1. cubic BaTiO<sub>3</sub> (Pm-3m), -0.5% uniaxial deformation along [110]: PW91+U (remark: doubtful) direction-averaged hole mass m<sub>h</sub> (harmonic mean) 1.143 m0
2. BaSrPb2O6 (Fm-3m): PBEsol lowest ω<sub>opt</sub>(Γ) (< 0 if imaginary) -189.9 1/cm
3. AlB<sub>7</sub>N<sub>8</sub> (P-6m2), pressurized to 1 GPa: HSE06@PBE calculated bandgap 3.99 eV
4. Pt<sub>2</sub>CoIrSi<sub>4</sub> (Pm): PET-OMat-S (machine-learned potential) Hill shear modulus 87.49 GPa, Young's modulus E in the Hill approximation 227.6 GPa, Poisson's ratio from the Hill-averaged bulk and shear moduli 0.301, longitudinal wave speed c<sub>L</sub> in a polycrystal 5.289 km s⁻¹, polycrystalline transverse sound velocity 2.824 km s⁻¹, Debye temperature from elastic constants 387.3 K
5. FeBr<sub>3</sub> (R-3), (0001)-plane biaxial strain: -1.2%: rVV10 volume per atom 26.6 A^3/atom
6. beta-Mo<sub>2</sub>N, (001)-plane biaxial strain: -1%: PET-OMat-S (machine-learned potential) energy difference ΔE with respect to the unstrained lattice 4.112 meV atom⁻¹, avg. in-plane stress (+ = tension) -5.652 GPa
7. Sc5RuN6 (P-3m1): PET-OMat-S (machine-learned potential) incompressibility 208 GPa
8. B2 PtMn (Pm-3m), at 10 GPa: LAK (remark: doubtful) Fermi-surface average of v<sub>F</sub> 5.560 10⁵ m/s
9. NiAgCu (P3m1): PET-OMat-S (machine-learned potential) ΔE<sub>f</sub> 0.17 eV/atom
10. Cd<sub>4</sub>As<sub>2</sub>S (P3m1): PBEsol density 5.259 g cm⁻³, mean nearest-neighbour (NN) spacing 2.514 Å, lattice constant a 4.447 Å, c-axis lattice parameter 11.65 Å, Cd-site bond distance averaged over the first neighbor shell 2.657 Å
11. TaSnS<sub>2</sub> (P6<sub>3</sub>/mmc): HSEsol calculated bandgap 0.00 eV [expt.: band gap = 0 eV (a metal, no gap)]
12. Pb<sub>2</sub>P<sub>2</sub>S<sub>7</sub> (C2), +1% strain along [001], no Poisson relaxation: PBE calculated bandgap 1.71 eV